Calculated properties

## RbNa2TaSe4 (1 0 0) surface (I-42m), 15.1 Å thick layer
r2SCAN meta-GGA results
calculated minimum direct band gap: 2.277 eV

## NaSO4 (P-1)
DFT (PBEsol) results
calculated minimum direct band gap: 3.913 eV

## tin(II) bromide (10-10) surface (P63/m), 14.3 Å thick layer
DFT (PBEsol) results
calculated minimum direct band gap: 2.290 eV
experiment: bulk SnBr2 (Pnma): band gap 3.4 eV (powder, 300 K, diffuse reflectance)

## strontium peroxide, (100) slab, approx. thickness 10 Å, S instead of the outermost O
DFT (PBEsol) results
calculated minimum direct band gap: 1.816 eV

## vanadium oxytrifluoride (Cmc21), 2D form, layer number N = 1
HSE06+D3 results
calculated minimum direct band gap: 5.227 eV

## AsP (P3m1), sheet, 4 layers
HSE06+D3(BJ) results
calculated minimum direct band gap: 1.503 eV
experiment: bulk AsP (alloy, Cmce): band gap 0.23 eV (FTIR absorption)

## barium zirconate (10-10) surface (R-3c), 6.8 Å thick layer
DFT (PBEsol) results
calculated minimum direct band gap: 3.984 eV
experiment: bulk BaZrO3 (cubic perovskite, Pm-3m): smallest direct gap 5.3 eV (Gamma-Gamma)

## KInO2 (11-20) surface (P63/mmc), 8.3 Å thick layer
HISS results
calculated minimum direct band gap: 3.919 eV

## Rb2PdH2 (0 0 1) surface (I4/mmm), 6.3 Å thick layer
HSE06 hybrid DFT results
calculated minimum direct band gap: 1.997 eV

## MgBe2P2 (P-3m1)
BLYP results
calculated minimum direct band gap: 2.978 eV

## ZrS2I2 (C2/m), 2D form, 2-layer stack
HSE06+D3 results
calculated minimum direct band gap: 2.334 eV

## SrScCuTe3 (1 1 0) surface (Cmcm), 8.0 Å thick layer
r2SCAN meta-GGA results
calculated minimum direct band gap: 1.509 eV

## AlSiCN (11-20) surface (P3m1), 9.3 Å thick layer
HSE06 hybrid DFT results
calculated minimum direct band gap: 3.412 eV

## K2MgSnTe4 (1 0 0) surface (I-42m), 12.8 Å thick layer
HSE06 hybrid DFT results
calculated minimum direct band gap: 2.078 eV

## PbSO3 (P21/m), (010) surface, 10.6 Å film
r2SCAN meta-GGA results
calculated minimum direct band gap: 3.498 eV

## ordered Hg0.4Zn0.6S0.8Se0.2 (0 1 0) surface (Cm), 7.9 Å thick layer
r2SCAN+D4 results
calculated minimum direct band gap: 1.825 eV

## HgZn4Te5 (Imm2), (100) surface, 8.7 Å film
HSE06 hybrid DFT results
calculated minimum direct band gap: 2.279 eV

## ScSe2 (P-1), sheet, 3 layers
vdW-DF3-opt2 results
calculated minimum direct band gap: 1.585 eV

## In2PbF4 (I4/mmm), 2D form, 4-layer stack
rev-vdW-DF2 results
calculated minimum direct band gap: 1.819 eV

## ordered In0.2Ga0.6Al0.2P (1 0 0) surface (Imm2), 5.9 Å thick layer
DFT (PBEsol) results
calculated minimum direct band gap: 0.553 eV

## In2GaNSb2 (11-20) surface (P3m1), 6.2 Å thick layer
DFT (PBEsol) results
remark: doubtful: the gap is so narrow that the bands may be crossed or inverted
calculated minimum direct band gap: 0.445 eV

## Cu2SiS3, (010) slab, film thickness ~11 Å, plane indexed on the ordered lattice
HSEsol results
calculated minimum direct band gap: 1.229 eV

## yttrium scandate (10-11) surface (R-3), 18.2 Å thick layer
HSE06 hybrid DFT results
calculated minimum direct band gap: 4.427 eV

## zinc diarsenide (0 0 1) surface (P43212), 19.3 Å thick layer
PBEsol+U results
remark: doubtful
calculated minimum direct band gap: 1.274 eV
experiment: bulk ZnAs2 (P21/c): band gap 0.98 eV (300 K, exciton line in transmission plus binding energy)

## BaAgI3 (C2/m)
DFT (PBEsol) results
calculated minimum direct band gap: 2.614 eV

## Sn4PtS5Se5 (Cm)
r2SCAN+D3(BJ) results
calculated minimum direct band gap: 1.095 eV

## ordered MoS1.5Te0.5 (P2/m)
N12-SX results
calculated minimum direct band gap: 1.748 eV

## ordered In0.2Ga0.8P (1 0 0) surface (I-4m2), 3.9 Å thick layer
HSE06 hybrid DFT results
calculated minimum direct band gap: 2.522 eV

## silver chloride (11-20) surface (R3m), 4.2 Å thick layer
HSE12 results
calculated minimum direct band gap: 3.830 eV
experiment: bulk AgCl (Fm-3m): smallest direct gap 5.15 eV

## CaWO4 (P2/c), (010) surface, 17.3 Å film
revTPSS results
calculated minimum direct band gap: 3.728 eV

## CaOBr (C2/m)
mBEEF results
calculated minimum direct band gap: 3.947 eV

## ordered In0.75Ga0.25Se0.75S0.25 (Pmc21)
r2SCAN+D3(BJ) results
calculated minimum direct band gap: 1.006 eV